fluorite CdF₂ [No. 225], -0.75% [111] uniaxial strain
functional: r²SCAN
calculated smallest direct gap: 4.211 eV
measured: unstrained CdF2 (Fm-3m): smallest direct gap = 8.4 eV

Li2HgSnSeTe3 [Cm]
functional: GGA-PBEsol
volume: 30 Å³ per atom

TiHf₂S₄Se₂ [No. 164]
functional: PET-OMat-S (machine-learned potential)
remark: doubtful: it includes the strain energy of another functional's geometry
formation energy: -1.4 eV per atom

In3Sn [Pm-3m]
functional: PET-OMat-S (machine-learned potential)
volume: 28 Å³ per atom

Pd3CuNi2In6 [R-3]
functional: GGA-PBEsol
formation energy: -0.2 eV per atom

MgZn₂O₃ [No. 139], under biaxial strain of +2.25% in the (001) plane
functional: WC
energy relative to the unstrained cell: 8.461 meV/atom
mean in-plane stress, positive in tension: 5.866 GPa

InAl₄Sb₃As₂ [No. 160]
functional: GGA-PBEsol
hole mass (harmonic mean over directions): 0.153 m_e

In₃Al₂PSb₄ [No. 160], under biaxial strain of +2% in the (0001) plane
functional: PBE0
calculated smallest direct gap: 0.792 eV

BaNiSn₂Ge [No. 107], fixed SrNiSn₂Ge cell
functional: r²SCAN
resistivity from phonons at 300 K (in the basal plane): 21.62 μΩ cm
resistivity from phonons at 300 K (along c): 26.84 μΩ cm
electron-phonon coupling constant λ: 0.333
electrons' mean free path at 300 K: 9.683 nm

YRuIrSi₂ [No. 119]
functional: r²SCAN
lattice constant a: 4.116 Å
lattice constant c: 9.711 Å
density: 8.851 g/cm³
mean distance to the nearest neighbour: 2.534 Å

PoO₂ [No. 225], under biaxial strain of +3% in the (001) plane
functional: LDA+SOC
calculated smallest direct gap: 1.877 eV

SnF₂ [No. 12]
functional: r2SCAN+rVV10
mean distance from the F site to its first shell of neighbours: 2.396 Å

Pt₂IrZn [No. 65]
functional: GGA-PBEsol
formation energy: -0.2 eV per atom

CsCu₂VS₄ [No. 40]
functional: r²SCAN
calculated band gap: 1.3 eV

CaBiSbF₈ [No. 8]
functional: rVV10
lowest optical phonon at the zone centre (negative if imaginary): 60.00 cm⁻¹

GaAs
functional: r²SCAN
mean lattice thermal conductivity at 300 K: 43.97 W/(m K)
mean lattice thermal conductivity at 300 K with a single isotope of each element: 45.13 W/(m K)
measured: thermal conductivity = 0.46 W/(cm K) (high resistivity)

Cs2SeF2Br3Cl [Fmm2]
functional: rMS-RPBEl
volume: 39 Å³ per atom

NbN [No. 221]
functional: PET-OMAD-S (machine-learned potential)
volume: 13 Å³ per atom
measured: NbN (Fm-3m): volume = 10.52 Å³/atom (diffraction)

Na4OBrI [I4mm]
functional: HISS
calculated band gap: 4.2 eV

ZnLaAg₂ [No. 166], fixed MgLaAg₂ cell
functional: HSE06
density of states within about 0.2 eV of the Fermi level: 0.693 states/eV per atom
mean Fermi velocity: 5.645 10⁵ m/s

Cd6SSe2Te3 [P3m1]
functional: HSE06
calculated band gap: 1.0 eV

IrGaO₄ [No. 109]
functional: SevenNet-l3i5 (machine-learned potential)
lowest optical phonon at the zone centre (negative if imaginary): 124.2 cm⁻¹

CaAgSCl [No. 160]
functional: rVV10
lowest optical phonon at the zone centre (negative if imaginary): 83.17 cm⁻¹

La₃AlO [No. 221]
functional: SevenNet-l3i5 (machine-learned potential)
volume: 26 Å³ per atom

MgTa₂C [No. 194]
functional: GGA-PBEsol
volume: 15 Å³ per atom

FrInTe₂ [No. 194]
functional: r²SCAN
formation energy: -0.7 eV per atom

CsYSeTe [R3m]
functional: GW (G0W0 from HSE06)
calculated smallest direct gap: 3.110 eV

NbW₂Pt₃ [No. 123]
functional: PBEsol+SOC
density of states within about 0.2 eV of the Fermi level: 0.717 states/eV per atom

La₂Rh₄NiPtB₂ [No. 139]
functional: SevenNet-l3i5 (machine-learned potential)
elastic constant C44: 22.05 GPa
Poisson's ratio (Hill average): 0.402
longitudinal speed of sound in a polycrystal: 4.494 km/s
transverse speed of sound in a polycrystal: 1.822 km/s
elastic Debye temperature: 245.7 K

Mg₃Hg₂O₅ [No. 166]
functional: GGA-PBEsol
electron effective mass: 0.17 electron masses

Cd₂HgS₂Te [No. 44], under biaxial strain of +3% in the (010) plane
functional: LDA
remark: without LO-TO splitting
highest zone-center phonon: 271 cm⁻¹

Cd₃Hg₂Zn₃S₈ [No. 156], at 3 GPa
functional: GGA-PBEsol
volume: 22 Å³ per atom